Calculations on 4H-silicon carbide (+1% biaxial strain in the (11-20) plane) with PBEsol yield a volume of 10.5 A^3/atom. Experiment gives unstrained SiC (R3m) a volume of 10.36 Å³/atom (diffraction).

Calculations on Pd2TeSe3 (P21) (-0.5% uniaxial strain along [001]) with PBEsol yield an a-axis length of 6.268 Å, a cell length b of 6.262 Å, a length of lattice vector c of 6.234 Å, a mass density of 7.837 g cm⁻³, a mean nearest-neighbour distance of 2.566 Å and a shortest Se–neighbor distance in the first coordination shell of 2.539 Å.

With r2SCAN, we obtain for W3MoS12 (P4) a formation energy per atom of -0.44 eV per atom.

With r²SCAN+rVV10, we obtain for Y2ScGaN4 (R3m) (on the lattice of Y2ScInN4) an average electron effective mass of 0.35 m_e.

With PBEsol, we obtain for ScTlS2 (P63/mmc) (-2% biaxial strain in the (10-10) plane) a volume of 21.6 A^3/atom.

Calculations on LaScAl2O6 (Imm2) with PBEsol yield a theoretical E_g^dir of 3.676 eV.

With r2SCAN, we obtain for a sheet of PtPdS4 (-3% biaxial strain in its plane) a theoretical bandgap of 1.28 eV.

With PBE+D3(BJ), we obtain for TiSnS4 (P3m1) an a-axis length of 3.529 Å, a length of lattice vector c of 11.48 Å, a mass density of 3.953 g cm⁻³ and a mean nearest-neighbour distance of 2.497 Å.

Calculations on Co5Cu3 (Fmm2) with SevenNet-0 (machine-learned potential) yield a formation energy per atom of 0.13 eV per atom.

Calculations on Mg2Cu (P6222) with MACE-MPA-0 (machine-learned potential) yield a volume of 18.3 A^3/atom. Measurements on Mg2Cu (Fddd) find a volume of 18.22 Å³/atom (diffraction).

With r²SCAN+rVV10, we obtain for Ge5As3 (Pm-3m) an average DOS within approximately ±0.2 eV of the Fermi level of 0.517 states/eV per atom.

With PBEsol, we obtain for ZrNb7 (P2/m) (-0.75% biaxial strain in the (100) plane) a longest center-to-vertex distance in the Nb coordination polyhedron of 3.351 Å and an out-of-plane strain normal to (100) of 1.088 %.

With PBEsol, we obtain for a sheet of GeBi2S2Te2 (+3.2% uniaxial strain in its plane, at right angles to a shortest lattice vector, other dimensions held) a strain energy per atom of 5.282 meV/atom and a 2D uniaxial stress σ (positive in tension) of 2.455 N/m.

Calculations on Sb (Pm-3m) with AM05 yield a total DOS at the Fermi energy of 0.461 states/eV per atom and a Fermi velocity averaged over the Fermi surface of 16.50 10⁵ m/s.

With PBE, we obtain for h-BN (P63/mmc) a theoretical bandgap of 3.52 eV. When it is measured, the band gap is 6.4 eV (hexagonal, approximate).

With SevenNet-l3i5 (machine-learned potential), we obtain for Ti2NbN3 (Immm) a min. optical phonon freq. at Γ (imag. as negative) of 115.6 cm^-1.

Calculations on MgCdZnS3 (P3m1) with PBEsol yield a volume of 17.6 A^3/atom.

With SCAN, we obtain for Pb2HfTiO6 (P4/mmm) a theoretical bandgap of 2.02 eV.

With PBEsol, we obtain for Ba3HfZr2O9 (Cmmm) (remark: doubtful) a cell length b of 17.73 Å.

With r2SCAN, we obtain for ScInO3 (P63/mmc) a formation energy per atom of -2.70 eV per atom.

Calculations on caesium antimonide (Fm-3m) (at 2 GPa) with PET-OMat-S+D3(BJ) (machine-learned potential) (remark: without LO-TO splitting) yield a highest Γ-point phonon frequency of 90 cm^-1.

Calculations on Hf2SSe3 (P3m1) with optB88-vdW yield an average electron effective mass of 0.47 m_e.

Calculations on Cu2AlGaO4 (Imm2) (-0.5% biaxial strain in the (001) plane) with r2SCAN yield a volume of 10.4 A^3/atom.

With vdW-DF-C09, we obtain for MoSSe (P-6m2) (+1% biaxial strain in the (0001) plane) a theoretical E_g^dir of 0.846 eV.